DFT results

When orthorhombic CZGS is calculated with HSE06 hybrid DFT, the theoretical minimum vertical gap between the valence and conduction bands is 1.78 eV and the theoretical band gap with SOC is 1.77 eV. Measurements on it find a smallest direct gap of 2.38 eV (300 K, electrolyte electroreflectance) and a band gap of 2.02 eV (wurtz-stannite, 300 K, indirect, average or recommended value).
When Cu2Ga2Te3Se (space group C2) is calculated with HSEsol, the net magnetic moment μ is 0.00 μB per atom.
We ran HSE06 with spin-orbit coupling on Cs2Mg2Te3 (space group C2/m) and found that its theoretical bandgap is 2.44 eV.
We ran Meep, on r²SCAN on LuTaC2 (space group R-3m) and found that its contrast for dense lines and spaces on the mask is 98.1 % and its mask ΔBF between two pitches is 6.0 nm.
We ran HSE06 hybrid DFT on Sr5Mn5O13 (space group P4/m) and found that its theoretical minimum vertical gap between the valence and conduction bands is 2.01 eV.
We ran r2SCAN meta-GGA on YMg2In3 (space group P4/mmm) and found that its ΔHf is -0.36 eV/atom.
When TiTe4(111) surface (space group P4/mcc) is calculated with r²SCAN+rVV10, the surface energy γ is 0.38 J/m².
When the (101) surface of BeSiP2 (space group I-42d) is calculated with r2SCAN meta-GGA, the surface energy γ is 1.29 J/m².
When the (001) surface of Nb2Pd (space group Fmmm) is calculated with r2SCAN meta-GGA, the surface energy γ is 1.95 J/m².
When 2H-silver gallium oxide is calculated with r2SCAN meta-GGA, the rigidity modulus is 49 GPa and the elastic modulus is 133 GPa.
When smirnite (Bi2O2(TeO3)) is calculated with r²SCANh, the theoretical minimum vertical gap between the valence and conduction bands is 3.39 eV, the theoretical band gap with SOC is 3.27 eV, the density is 7.79 g/cm3 and the E_hull (compound itself excluded from the hull) is -46 meV per atom. Experiment gives it a band gap of 3.21 eV and a density of 7.78 g/cm³ (smirnite, specific gravity).
We ran PBEsol, with the gap widened to HSE06's on MgS (space group F-43m) (carriers: both) and found that its ε∞ (scissor-corrected to the HSE06 gap) is 3.7 and its ε_static (Eg widened to the HSE06 value) is 6.3.